Computed values

Be4SeS3 [#215] by r²SCAN => average volume per atom 15 A^3/atom
ZnCd3Se2S2 [#6] by PBEsol => average volume per atom 25 A^3/atom
BaSrHf2O6 [#121] by SevenNet-0 (machine-learned potential) => average volume per atom 14 A^3/atom
WSSe [#164] by MACE-MPA-0+D3(BJ) (machine-learned potential) => average volume per atom 19 A^3/atom
Co2FeSi [#225] by PBE => average volume per atom 11 A^3/atom
PtPdSi2 [Pmc21] by r²SCAN => average volume per atom 15 A^3/atom
MgCdAsCl [#156] by PBEsol => average volume per atom 28 A^3/atom
AlN [#187] by LDA (remark: doubtful: it relaxed to a cell whose proportions differ from the given one's by over 8%) => average volume per atom 11 A^3/atom; vs measured: AlN (P63mc): volume 10.43 Å³/atom (diffraction)
BaCd2P2 [C2/m] by PET-MAD-S 1.6 (machine-learned potential) => average volume per atom 26 A^3/atom
NbMoS3Se [#8] by PBE+D3(BJ) => average volume per atom 18 A^3/atom
GaAl [#166] by PET-OMat-S (machine-learned potential) => average volume per atom 18 A^3/atom
In3Al3P3Sb2As [#25] by r²SCAN => average volume per atom 26 A^3/atom